At the r2SCAN+U level, Fe$_3$Si$_2$O$_8$ (C2/m) shows a largest atomic moment of 3.99 μB, a magnetisation of 0.00 T and a lead of parallel spins over the best other order of -10 meV per magnetic atom.

According to DFT-HSE06, HgAuSF (C2/c) has a theoretical band gap of 1.68 eV.

At the DFT-PBE level, K$_2$OsNCl$_5$ (I4mm) shows a volume of 27.2 Å³/atom. In experiments on K2OsNCl5 (Pnma), the volume is 24.83 Å³/atom (diffraction).

According to DFT-r2SCAN, RuPb$_2$H$_6$ (Fm$\bar{3}$m) has a density of 8.20 g/cm³ and a cohesive energy of 2.79 eV/atom.

At the r2SCAN+rVV10 level, SrCaS$_2$ (P4/nmm) shows a density of 3.17 g/cm³ and a cohesive energy of 5.04 eV/atom.

At the DFT-PBEsol level, LiTaNi$_2$Sb$_2$ (R3m) shows a density of 8.96 g/cm³ and a states at Fermi level of 0.07 per eV per atom.

According to r2SCAN+U+rVV10, Cu$_3$MoCl$_6$ (P31m) has a net magnetic moment of 0.00 μB/atom.

According to DFT-PBE, C14 ScRu$_2$ has a theoretical band gap of 0.00 eV. Experiment gives it a band gap of 0 eV (C14, a metal, no gap).